First-principles data

r2SCAN+rVV10 gives rhombohedral Ca₃GeTe₄ [R3m, no. 160] a density of 4.64 g/cm3, an E_compound − E_competing phases of 26 meV/atom and a cohesive energy per atom of 4.03 eV/atom. r2SCAN meta-GGA predicts that the (100) A15 Ta₃Sb surface has a work function Φ of 3.85 eV. r2SCAN meta-GGA gives cubic Ca₂Si [Fm3̄m, no. 225] a V/N of 30.6 A^3/atom. DFT (PBEsol) predicts that rhombohedral LaTh₃C₂As₂ [R3̄m, no. 166] has a ΔE_f of -0.82 eV/atom. r2SCAN+rVV10 predicts that hexagonal InTe [P6₃/mmc, no. 194] (temperature: 300) has a lattice thermal conductivity κ_L in the c direction at 300 K from the phonon BTE with the r2SCAN functional of 1.34 W m-1 K-1. Measurements on InTe (I4/mcm) find a thermal conductivity of 1.2 W/(m K) (single crystal, along c, 300 K, less the electrons' part, PPMS thermal transport option). r2SCAN meta-GGA gives TiAuIn [F-43m] (temperature: 300) a largest eigenvalue of κ_lat (r2SCAN, phonon BTE, T = 300 K) of 13.18 W m-1 K-1, a lattice contribution to the thermal conductivity at 300 K (directional average, single isotope per element, r2SCAN + BTE) of 13.24 W m-1 K-1, a τ_4ph⁻¹/τ_tot⁻¹ for heat-carrying modes (r2SCAN-BTE, T = 300 K) of 7.0 %, a MFP below which phonons contribute 50% of κ_lat at 300 K (r²SCAN, BTE) of 152.1 nm, a r2SCAN-BTE κ_l ∥ a at 300 K of 13.18 W m-1 K-1 and a κ_L along b at 300 K (r2SCAN, phonon BTE) of 13.18 W m-1 K-1. r2SCAN meta-GGA gives Ba3Ti2O7 [Fmm2] a V/N of 14.4 A^3/atom. DFT (PBEsol) predicts that trigonal BaGa₂H [P3m1, no. 156] has a V/N of 20.4 A^3/atom.